B4C (space group Cm) | r²SCAN | volume 7.2 Å³/atom
O7 Ti2 Yb2 (space group No. 227) | revTPSS | volume 11.5 Å³/atom [lab value: volume = 11.48 Å³/atom (293 K, diffraction)]
B6 Ca1 (space group No. 221) | RPBE | volume 10.4 Å³/atom [lab value: volume = 10.17 Å³/atom (diffraction)]
Cu3Mg(OH)6Cl2 (space group P-3m1) | BEEF-vdW | volume 11.6 Å³/atom [lab value: volume = 10.88 Å³/atom (293 K, diffraction)]